AlSe (aluminum monoselenide) [P63/mmc] by r2SCAN+D3(BJ) => density of states within about 0.2 eV of the Fermi level 0.380 states/eV per atom, mean Fermi velocity 5.509 10⁵ m/s, energy relative to the R3m structure 481.5 meV/atom
Sr2FeO2F2 [I4/mmm], -1.2% uniaxial strain along [110] by HSE => magnetic moment 0.57 μB per atom
B2 CoHf [Pm-3m] by MACE-MPA-0 (machine-learned potential) (remark: not the ground state) => formation energy -0.39 eV per atom; vs experimental value: formation enthalpy = -85.7 kJ/mol (by direct synthesis calorimetry)
LuSeCl [F-43m] by TASK => hole mass (harmonic mean over directions) 0.639 m_e, median energy of the optical transitions 7.827 eV